Simulation summary

Q: What does r2SCAN+D3 give for NaBa2Cu3S5 in C2/m?
A: The lattice constant a is 16.397 Å, the lattice constant b is 5.474 Å, the lattice constant c is 10.336 Å and the cell angle β is 98.45 degrees.

Task: estimate the DD-RSH-CAM with spin-orbit coupling result for Tl4Nb2S11 in P-1 (on the r2SCAN+rVV10 structure).
Answer: calculated least direct gap 2.13 eV

Q: What does RPBE give for grossular garnet Ca3Al2Si3O12?
A: The electronic permittivity is 3.21.

Q: What does RPBE give for Rh2FeSn in I4/mmm?
A: The formation energy is -0.3 eV per atom.

Q: What does r2SCAN+D4 give for 8H hexagonal perovskite LiBa4Ta3O12?
A: The static dielectric constant is 36.
As measured, LiBa4Ta3O12 (8H) has a static permittivity of 28 (polycrystal, 298 K).

Q: What does PBE give for α-ferric oxide?
A: The spin moment of Fe is 3.32 μB.
As measured, Fe2O3 (R-3c) has an ordered moment of 5 μB (α, corundum, for Fe).

Q: What does revPBE give for NdB6 in Pm-3m?
A: The bulk modulus is 169 GPa.
Experimentally, NdB6 (Pm-3m) has a bulk modulus of 205 GPa (200 K, from elastic constants).

Q: What does OFR2 give for rock-salt SrSe in Fm-3m?
A: The formation energy is -2.2 eV per atom.
When it is measured, the formation enthalpy is -385.8 kJ/mol (298 K).

Q: What does r2SCAN+rVV10 give for full-Heusler Ru2VGe?
A: The spin moment of V is 1.03 μB.

Q: What does r2SCAN+D4 give for beryllium (Be) in P63/mmc?
A: The volume is 8 Å³ per atom.
In experiments on it, the volume is 8.11 Å³/atom (diffraction).

Q: What does optB88-vdW give for Sc3CrO6 in R-3?
A: The spin moment of Cr is 2.39 μB.

Q: What does RPBE give for zinc-blende copper(I) chloride?
A: The bulk modulus is 38 GPa.
Experiment gives CuCl (F-43m) a bulk modulus of 38.1 GPa (powder, high-pressure neutron diffraction).

Task: estimate the r2SCAN result for rock-salt strontium sulfide.
Answer: formation energy -2.5 eV per atom
In the lab, it shows a formation enthalpy of -453 kJ/mol.

Task: estimate the rev-vdW-DF2 result for perovskite KZnF3 in Pm-3m.
Answer: elastic constant C33 131 GPa, elastic constant C44 33.7 GPa and elastic constant C66 33.7 GPa
In the lab, it shows a C44 of 38.1 GPa.

Task: estimate the LDA result for Fe2Mo3O8 in P63mc.
Answer: lattice constant a 5.708 Å and lattice constant c 9.606 Å
As measured, it has a = 5.781, c = 10.06 Å (kamiokite).

Task: estimate the vdW-DF3-opt2 result for matlockite-type barium fluorochloride in P4/nmm.
Answer: longitudinal speed of sound 4.06 km/s, transverse speed of sound 2.14 km/s and Debye temperature 250 K

Task: estimate the HSE06+D3 result for monoclinic lanthanum niobate.
Answer: electronic permittivity 4.24

Q: What does HSE06 with spin-orbit coupling give for gallium phosphide (GaP) (on the r2SCAN structure)?
A: The calculated band gap is 2.2 eV.
As measured, it has a band gap of 2.26 eV (approximate).

Task: estimate the G0W0 from r2SCAN, plus r2SCAN's shift by spin-orbit coupling result for niobium pentaiodide (NbI5) in P-1 (on the r2SCAN+rVV10 structure).
Answer: calculated band gap 1.2 eV
In the lab, NbI5 (phase not stated) shows a band gap of 1.0 eV.

Q: What does r2SCAN+D4, Reuss's bound, as under hydrostatic pressure give for diopside (CaMgSi2O6) in C2/c?
A: The bulk modulus is 116 GPa.
As measured, it has a bulk modulus of 114 GPa (diopside, 298 K, isothermal).

Q: What does PBE+D3 give for YAl2 in Fd-3m?
A: The lattice constant a is 7.781 Å.
In the lab, it shows a = 7.86 Å (MgCu2 type (C15)).

Q: What does BEEF-vdW, with its ensemble's spread give for cerium monosilicide (CeSi) in Pnma?
A: The formation energy is -0.7 eV per atom.

Q: What does PBE0 give for C14 ScMn2?
A: The formation energy is 0.0 eV per atom.

Task: estimate the mBJ result for PbVO2(SeO3)F in Pbca (on the r2SCAN structure).
Answer: calculated least direct gap 3.05 eV